Relaxed structures from a DFT study of F on Se's site in ZnSe (F-43m); F relaxed off the site

They can include metastable forms, forms that only their symmetry keeps from distorting, and reference structures, such as a clean host or a free molecule. Many lattices were held, and may come from another functional.

A supercell with the defect (1 F, 31 Se and 32 Zn atoms, charge +1), relaxed in r2SCAN:
64
Lattice="0 11.3337 0 -11.3337 0 0 0 0 11.3337" pbc="T T T"
Zn -11.319 5.707 0.018
Zn -2.819 8.51 -0.001
Zn -5.642 11.314 0.018
Zn -11.221 11.286 0.115
F -9.916 0.793 1.413
Se -4.247 1.417 1.418
Se -7.065 4.271 1.445
Se -1.429 4.267 1.39
Se -9.915 7.113 1.416
Se -4.25 7.108 1.416
Se -7.097 9.921 1.391
Se -1.402 9.919 1.44
Zn -8.616 11.294 2.72
Zn -8.515 5.712 2.822
Zn -2.871 5.679 2.84
Zn -5.685 8.516 2.837
Zn -2.855 11.314 2.822
Zn -5.668 2.797 2.852
Zn -0.031 8.479 2.863
Zn -0.281 3.107 3.122
Se -7.171 1.387 4.159
Se -7.082 7.086 4.248
Se -9.94 9.922 4.233
Se -1.431 1.383 4.27
Se -4.259 4.234 4.25
Se -9.886 4.271 4.267
Se -1.433 7.063 4.266
Se -4.257 9.921 4.25
Zn -5.709 0.006 5.626
Zn -8.484 2.797 5.668
Zn -2.86 2.826 5.696
Zn -5.668 5.665 5.669
Zn -0.007 5.68 5.706
Zn -8.499 8.516 5.651
Zn -2.844 8.502 5.678
Zn -11.318 11.314 5.696
Se -9.913 1.417 7.084
Se -4.249 1.386 7.082
Se -7.081 4.234 7.071
Se -1.414 4.233 7.096
Se -9.915 7.11 7.081
Se -4.247 7.077 7.083
Se -7.08 9.921 7.073
Se -1.416 9.919 7.092
Zn -2.796 0.002 8.542
Zn -5.641 2.826 8.477
Zn -0.015 2.795 8.505
Zn -8.497 5.679 8.464
Zn -2.834 5.663 8.503
Zn -5.659 8.502 8.491
Zn -0.004 8.511 8.519
Zn -8.513 11.314 8.48
Se -7.061 1.384 9.899
Se -4.236 4.233 9.917
Se -9.941 4.268 9.901
Se -7.065 7.064 9.897
Se -1.413 7.082 9.918
Se -9.891 9.919 9.929
Se -4.24 9.918 9.916
Se -1.326 1.384 10.005
Zn -8.216 3.107 11.055
Zn -2.832 2.795 11.321
Zn -5.632 5.68 11.328
Zn -8.473 8.478 11.306

A supercell with the defect (1 F, 107 Se and 108 Zn atoms, charge +1), relaxed in r2SCAN:
216
Lattice="0 17.0006 0 -17.0006 0 0 0 0 17.0006" pbc="T T T"
Zn -16.99 5.718 0.011
Zn -2.837 8.507 -0.001
Zn -11.323 11.327 -0.001
Zn -5.663 11.339 0.001
Zn 0 11.333 0.001
Zn -8.498 14.159 -0.001
Zn -2.822 14.174 0.003
Zn -11.302 16.982 0.016
Zn -16.882 16.96 0.119
F -15.579 0.795 1.421
Se -9.907 1.416 1.413
Se -4.26 1.413 1.421
Se -7.083 4.249 1.416
Se -12.736 4.271 1.445
Se -1.429 4.267 1.39
Se -15.585 7.118 1.415
Se -9.909 7.09 1.423
Se -4.258 7.09 1.411
Se -12.746 9.92 1.418
Se -7.084 9.923 1.416
Se -1.422 9.921 1.415
Se -15.584 12.748 1.417
Se -9.924 12.756 1.416
Se -4.243 12.758 1.417
Se -12.766 15.586 1.39
Se -7.085 15.579 1.416
Se -1.398 15.585 1.444
Zn -14.275 16.957 2.726
Zn -11.322 2.797 2.844
Zn -5.676 2.835 2.839
Zn -14.18 5.72 2.821
Zn -8.502 5.659 2.836
Zn -2.86 5.695 2.84
Zn -11.33 8.507 2.836
Zn -5.679 8.503 2.837
Zn -0.013 8.523 2.846
Zn -14.168 11.333 2.833
Zn -8.504 11.338 2.832
Zn -2.847 11.328 2.835
Zn -11.346 14.173 2.83
Zn -5.67 14.162 2.834
Zn -8.494 16.993 2.836
Zn -2.863 16.98 2.819
Zn -0.016 14.131 2.851
Zn -0.285 3.112 3.124
Se -12.846 1.395 4.155
Se -9.928 4.238 4.245
Se -12.755 12.754 4.246
Se -15.61 15.585 4.235
Se -9.929 15.589 4.24
Se -7.085 1.416 4.251
Se -1.436 1.383 4.271
Se -4.249 4.249 4.25
Se -15.555 4.271 4.265
Se -12.749 7.084 4.252
Se -7.089 7.077 4.251
Se -1.418 7.086 4.252
Se -15.582 9.92 4.255
Se -9.917 9.92 4.251
Se -4.258 9.913 4.253
Se -1.429 12.731 4.262
Se -7.089 12.754 4.251
Se -4.254 15.579 4.257
Zn -11.384 0.003 5.615
Zn -14.157 2.796 5.679
Zn -8.506 2.826 5.67
Zn -2.861 2.834 5.695
Zn -11.333 5.659 5.668
Zn -5.673 5.666 5.672
Zn -0.006 5.696 5.696
Zn -14.165 8.507 5.671
Zn -8.503 8.5 5.669
Zn -2.843 8.503 5.676
Zn -11.334 11.338 5.667
Zn -5.674 11.336 5.67
Zn -0.002 11.327 5.678
Zn -14.17 14.173 5.655
Zn -8.508 14.173 5.666
Zn -2.839 14.158 5.673
Zn -16.985 16.982 5.699
Zn -5.674 16.998 5.669
Se -15.587 1.415 7.094
Se -9.948 1.405 7.052
Se -4.259 1.41 7.093
Se -12.755 4.237 7.073
Se -7.088 4.244 7.082
Se -1.417 4.25 7.083
Se -15.577 7.09 7.092
Se -9.921 7.078 7.08
Se -4.254 7.079 7.087
Se -12.749 9.92 7.083
Se -7.087 9.915 7.084
Se -1.42 9.913 7.091
Se -4.255 12.749 7.09
Se -15.584 12.756 7.076
Se -9.919 12.754 7.081
Se -12.759 15.59 7.071
Se -7.089 15.586 7.083
Se -1.422 15.579 7.088
Zn -8.512 0.006 8.489
Zn -11.33 2.826 8.494
Zn -5.674 2.834 8.508
Zn -0.006 2.836 8.509
Zn -14.165 5.659 8.499
Zn -8.501 5.666 8.499
Zn -2.839 5.667 8.507
Zn -11.332 8.5 8.498
Zn -5.671 8.501 8.503
Zn -0.003 8.502 8.51
Zn -14.168 11.338 8.497
Zn -8.501 11.336 8.499
Zn -2.837 11.333 8.507
Zn -11.335 14.173 8.492
Zn -5.671 14.171 8.504
Zn -0.001 14.158 8.503
Zn -14.165 16.993 8.507
Zn -2.835 16.997 8.508
Se -12.749 1.416 9.915
Se -7.081 1.408 9.919
Se -1.418 1.416 9.919
Se -15.584 4.249 9.917
Se -9.918 4.244 9.912
Se -4.248 4.244 9.923
Se -12.75 7.077 9.911
Se -7.084 7.079 9.917
Se -1.417 7.078 9.922
Se -15.584 9.924 9.917
Se -9.916 9.916 9.914
Se -4.251 9.914 9.92
Se -12.749 12.754 9.911
Se -7.083 12.751 9.917
Se -1.419 12.753 9.923
Se -15.584 15.579 9.916
Se -9.917 15.586 9.911
Se -4.249 15.585 9.923
Zn -14.162 2.835 11.325
Zn -8.493 2.834 11.326
Zn -2.835 2.827 11.341
Zn -11.329 5.666 11.327
Zn -5.666 5.666 11.335
Zn -0.003 5.659 11.336
Zn -14.164 8.503 11.322
Zn -8.498 8.501 11.33
Zn -2.834 8.499 11.336
Zn -11.331 11.336 11.327
Zn -5.666 11.335 11.335
Zn 0.001 11.339 11.338
Zn -14.166 14.162 11.331
Zn -8.497 14.171 11.33
Zn -2.831 14.172 11.343
Zn -11.332 16.998 11.326
Zn -0.002 16.993 11.326
Zn -5.65 0.003 11.351
Se -15.579 1.414 12.74
Se -9.908 1.41 12.741
Se -15.589 7.09 12.742
Se -9.914 7.08 12.746
Se -12.747 9.913 12.742
Se -7.081 9.914 12.749
Se -9.912 12.75 12.745
Se -12.744 15.579 12.746
Se -4.217 1.406 12.784
Se -12.75 4.249 12.751
Se -7.078 4.244 12.752
Se -1.41 4.237 12.763
Se -4.246 7.078 12.755
Se -1.417 9.919 12.751
Se -15.584 12.758 12.757
Se -4.248 12.753 12.753
Se -7.078 15.585 12.752
Se -1.407 15.591 12.763
Zn -11.306 2.834 14.139
Zn -14.16 5.695 14.14
Zn -14.183 16.98 14.137
Zn -2.781 0.005 14.22
Zn -5.66 2.827 14.166
Zn -0.008 2.794 14.157
Zn -8.494 5.668 14.162
Zn -2.834 5.659 14.167
Zn -11.325 8.503 14.158
Zn -5.665 8.499 14.167
Zn -0.001 8.507 14.164
Zn -14.166 11.328 14.154
Zn -8.494 11.334 14.164
Zn -2.832 11.337 14.169
Zn -16.998 14.174 14.179
Zn -11.329 14.158 14.162
Zn -5.658 14.172 14.17
Zn -8.494 16.997 14.167
Se -12.729 1.383 15.563
Se -7.082 1.416 15.583
Se -9.918 4.25 15.583
Se -4.238 4.237 15.591
Se -15.61 4.268 15.571
Se -12.748 7.086 15.582
Se -7.079 7.078 15.584
Se -1.419 7.084 15.582
Se -15.585 9.921 15.579
Se -9.91 9.913 15.581
Se -4.249 9.919 15.583
Se -12.739 12.731 15.572
Se -7.078 12.753 15.582
Se -1.412 12.754 15.588
Se -15.557 15.585 15.602
Se -9.913 15.579 15.579
Se -4.238 15.591 15.593
Se -1.317 1.393 15.683
Zn -13.877 3.112 16.715
Zn -8.492 2.836 16.995
Zn -2.844 2.793 16.992
Zn -11.305 5.696 16.994
Zn -5.665 5.659 16.998
Zn -14.155 8.523 16.988
Zn -8.491 8.502 16.997
Zn -14.15 14.131 16.985
Zn -5.675 16.993 16.999

A supercell with the defect (1 F, 31 Se and 32 Zn atoms, charge +1), relaxed in HSE06 with r2SCAN's correction to the forces for the k-mesh:
64
Lattice="0 11.401 0 -11.401 0 0 0 0 11.401" pbc="T T T"
Zn -11.386 5.745 0.018
Zn -5.677 11.383 0.016
Zn -11.291 11.341 0.113
F -9.975 0.757 1.425
Se -4.273 1.426 1.424
Se -7.105 4.3 1.448
Se -1.442 4.299 1.401
Se -9.974 7.156 1.425
Se -4.274 7.152 1.425
Se -7.134 9.975 1.399
Se -1.414 9.973 1.45
Zn -8.663 11.342 2.742
Zn -8.566 5.745 2.837
Zn -2.874 11.383 2.836
Zn -5.705 2.813 2.864
Zn -2.892 5.717 2.861
Zn -0.031 8.527 2.882
Zn -5.716 8.564 2.856
Zn -0.299 3.137 3.152
Se -7.214 1.393 4.184
Se -1.447 1.395 4.299
Se -9.95 4.299 4.294
Se -4.288 4.258 4.275
Se -7.126 7.126 4.274
Se -1.442 7.105 4.295
Se -10 9.975 4.265
Se -4.282 9.98 4.275
Zn -5.742 0.005 5.66
Zn -8.537 2.814 5.699
Zn -2.882 2.844 5.733
Zn -5.702 5.699 5.703
Zn -0.007 5.716 5.745
Zn -8.548 8.563 5.688
Zn -2.86 8.555 5.712
Zn -11.386 11.384 5.727
Se -9.974 1.427 7.125
Se -4.274 1.392 7.125
Se -7.124 4.259 7.112
Se -1.423 4.258 7.139
Se -4.273 7.12 7.125
Se -9.974 7.153 7.126
Se -7.123 9.98 7.115
Se -1.424 9.98 7.134
Zn -5.67 2.844 8.522
Zn -8.545 5.718 8.511
Zn -5.691 8.555 8.541
Zn -8.566 11.384 8.528
Zn -2.81 0.005 8.594
Zn -0.014 2.813 8.558
Zn -2.85 5.698 8.553
Zn -0.004 8.564 8.568
Se -7.1 1.396 9.951
Se -9.998 4.3 9.957
Se -4.26 4.259 9.976
Se -7.104 7.106 9.956
Se -1.421 7.126 9.977
Se -9.947 9.975 9.985
Se -4.264 9.979 9.975
Se -1.333 1.392 10.066
Zn -8.251 3.139 11.103
Zn -2.846 2.813 11.389
Zn -5.66 5.718 11.395
Zn -8.521 8.528 11.373
Zn -2.836 8.561 11.399

A supercell with the defect (1 F, 31 Se and 32 Zn atoms, charge +1), relaxed in PBEsol with r2SCAN's correction to the forces for the k-mesh:
64
Lattice="0 11.2805 0 -11.2805 0 0 0 0 11.2805" pbc="T T T"
Zn -11.264 5.683 0.019
Zn -5.614 11.259 0.018
Zn -11.169 11.234 0.113
F -9.866 0.803 1.404
Se -4.227 1.41 1.41
Se -7.029 4.253 1.439
Se -1.428 4.254 1.379
Se -9.867 7.083 1.41
Se -4.229 7.077 1.409
Se -7.061 9.871 1.385
Se -1.396 9.871 1.433
Zn -8.574 11.235 2.708
Zn -5.643 2.783 2.837
Zn -8.476 5.683 2.808
Zn -2.858 5.652 2.828
Zn -5.658 8.472 2.825
Zn -2.846 11.258 2.808
Zn -0.031 8.438 2.852
Zn -0.293 3.096 3.114
Se -7.137 1.378 4.14
Se -4.241 4.214 4.23
Se -9.838 4.254 4.25
Se -7.048 7.05 4.23
Se -1.427 7.03 4.249
Se -9.893 9.872 4.216
Se -4.238 9.872 4.232
Se -1.433 1.369 4.256
Zn -5.681 0.009 5.601
Zn -8.445 2.783 5.64
Zn -5.641 5.636 5.645
Zn -8.458 8.473 5.625
Zn -2.846 2.813 5.668
Zn -0.005 5.653 5.679
Zn -2.83 8.462 5.653
Zn -11.264 11.259 5.67
Se -7.048 4.213 7.039
Se -9.868 7.078 7.049
Se -7.045 9.873 7.038
Se -9.868 1.411 7.051
Se -4.228 1.379 7.05
Se -1.407 4.214 7.061
Se -4.227 7.043 7.05
Se -1.411 9.873 7.06
Zn -5.615 2.813 8.439
Zn -8.456 5.652 8.426
Zn -8.474 11.259 8.436
Zn -2.781 0.008 8.504
Zn -0.017 2.784 8.465
Zn -2.821 5.636 8.463
Zn -5.63 8.462 8.452
Zn -0.004 8.472 8.479
Se -7.023 1.37 9.846
Se -7.029 7.031 9.85
Se -4.216 4.215 9.871
Se -9.898 4.254 9.85
Se -1.406 7.049 9.87
Se -9.843 9.871 9.881
Se -4.218 9.872 9.867
Se -1.32 1.377 9.958
Zn -8.174 3.092 10.995
Zn -2.819 2.783 11.267
Zn -5.606 5.652 11.276
Zn -8.431 8.437 11.252
Zn -2.804 8.471 11.279
